Computed values

CuBiTe₃ in Cmc2₁ | r2SCAN | atomic volume: 32 Å³ per atom
BaCuSi in P2₁3, strontium incorporated on the barium sublattice (Sr_Ba), site fraction 1/8 | r2SCAN | cell parameter a: 6.597 Å | average nearest-neighbor distance at the 20-coordinate dopant site: 3.683 Å | atomic volume change ΔΩ/Ω0: -0.942 %
LiO in P4₂/mnm, sodium incorporated on the lithium sublattice (Na_Li), site fraction 1/16 | LAK | computed maximum bandgap in the neighbourhood of the Fermi energy: 3.974 eV | computed HOMO-LUMO gap: 3.974 eV; vs experimental value: undoped LiO (P63/mmc): optical gap 3.0 eV (powder, 295 K, UV/Vis diffuse reflectance)
La₃Si₂C₂(100) in I4/mmm, 3.8 Å thick film | r2SCAN | WF: 2.3 eV
BaPb₄TeS₄ in Imm2 | r2SCAN (remark: doubtful: the cell and its end members may not have kept one structure) | energy of mixing ΔE_mix (reference states: BaPb₄Te₅ and BaPb₄S₅, both in space group Immm): 14.22 meV per atom
WN in Cmcm | BEEF-vdW | computed energy band gap: 0.0 eV
MnRuNiGa in F4̄3m | MACE-MPA-0 (machine-learned potential) (remark: without LO-TO splitting) | top zone-centre optical mode: 213 1/cm
akimotoite (MgSiO3) in R-3, Nb substituting for Si, 1 in 8 | PBEsol+U | total spin moment per cell: 1 μ_B | largest atomic spin magnetic moment: 0.736 μ_B
Ca₆Mg₂O(111) in Fm3̄m, 17.5 Å thick film | mBEEF | WF: 3.5 eV
WNi2Co in Ama2 | AM05 | electronic density of states near the Fermi level (within about 0.4 eV): 0.806 states/eV per atom
KTlI₂(112̄0) in R3̄m, 7.4 Å thick film | HSEsol | IP: 5.6 eV
Sc₅Si₃ in P6₃/mcm, bismuth incorporated on the scandium sublattice (Bi_Sc) (8-fold site), with 5% bismuth | TM | electronic density of states near the Fermi level (within about 0.4 eV): 0.667 states/eV per atom
AcLaS₄, (010)-cut slab, around 8 Å in thickness, indices relative to the ordered structure's axes, outermost Ac exchanged for Y | HSE06 | computed energy band gap: 2.2 eV
YScInN3 in P4/nmm, neutral Y vacancy, 48-atom cell | vdW-DF3-opt1 | computed maximum bandgap in the neighbourhood of the Fermi energy: 0.455 eV | computed HOMO-LUMO gap: 0.000 eV
Hf₄CuP in P4/mcc | SOGGA | electronic density of states near the Fermi level (within about 0.4 eV): 0.831 states/eV per atom
MgLa₂Cu₃Zn₄ in P4̄m2, neutral copper on the zinc site (Cu_Zn) (site 1 of 3), periodic cell with 40 atoms | BEEF-vdW | electronic density of states near the Fermi level (within about 0.4 eV): 0.727 states/eV per atom
MnFe₁₄Zn in Cmmm, neutral missing iron atom (V_Fe) (site 1 of 6), 32 atoms per supercell, pure elements as reference | r2SCAN+rVV10 (remark: doubtful: it includes the strain energy of another functional's geometry) | energy of formation: 1.9 eV
Hf₂AlN MAX phase, neutral interstitial hydrogen (Hᵢ), 32 atoms per supercell, pure elements as reference | AM05 (remark: doubtful: it includes the strain energy of another functional's geometry) | energy of formation: -0.1 eV
InAl₄AsSb₄ in R3m, lead incorporated on the indium sublattice (Pb_In), site fraction 1/4 | SOGGA11 | computed HOMO-LUMO gap: 0.000 eV
CaAl2SiO6 in Cc, Ge substituting for Al (4-fold site), 1 in 8 | PBEsol | computed maximum bandgap in the neighbourhood of the Fermi energy: 2.993 eV | computed HOMO-LUMO gap: 0.406 eV
AuSnSb in F4̄3m, bismuth incorporated on the antimony sublattice (Bi_Sb), site fraction 1/8 | PET-OMat-S (machine-learned potential) | substitutional energy: 0.0 eV
Mg₂Ga₃AlO₈ in C2/m, neutral missing oxygen atom (V_O) (next to 2 Ga and 2 Mg), 28 atoms per supercell, pure elements as reference | LDA (remark: doubtful: it includes the strain energy of another functional's geometry) | energy of formation: 5.4 eV
AgCu4 in I4/mmm | r2SCAN+rVV10 | electronic density of states near the Fermi level (within about 0.4 eV): 0.269 states/eV per atom
Cs₄RuO₄, (010)-cut slab, thickness: approx. 13 Å, indexing: ordered cell | HISS | largest atomic spin magnetic moment: 1.208 μ_B
SnGeSe₂Te₂ in P1 | PET-MAD-S 1.6 (machine-learned potential) | ΔEf: -0.2 eV/atom
Co3Pd4Ni in P-6m2, Ag substituting for Pd (site 2 of 2), 2.78% Ag | PBEsol | electronic density of states near the Fermi level (within about 0.4 eV): 1.149 states/eV per atom | DOS spin polarization near EF: -64.97 % | total spin moment per cell: 68.22 μ_B | largest atomic spin magnetic moment: 2.037 μ_B
NbW₄(100) in C2/m, 19.4 Å thick film | HSE06 | WF: 4.4 eV
Y₃NiCu₂Al₃(101̄0) in P6̄2m, 12.0 Å thick film | HSE06 (remark: doubtful: it includes the strain energy of another functional's geometry) | surface energy per unit area: 1.4 J m⁻²
Sc2Rh6B in Fm-3m, neutral Rh vacancy, 36-atom cell | r2SCAN | electronic density of states near the Fermi level (within about 0.4 eV): 0.729 states/eV per atom
monoclinic Nb₆C₅ in C2/m, indium incorporated on the niobium sublattice (In_Nb) (site 1 of 2), site fraction 1/18 | r2SCAN | substitutional energy: 4.5 eV
Sr₂CuO₃ in Immm | PBEsol+DMFT | highest long-lived on-site d-electron moment in the paramagnetic (PM) phase: 0.143 μ_B | max. d-shell μ_inst: 0.759 μ_B | quasiparticle mass enhancement: 1.619
Pb₂AuI₇ in P1̄, neutral missing iodine atom (V_I) (site 4 of 4), 30 atoms per supercell, pure elements as reference | SOGGA (remark: doubtful: it includes the strain energy of another functional's geometry) | energy of formation: 1.3 eV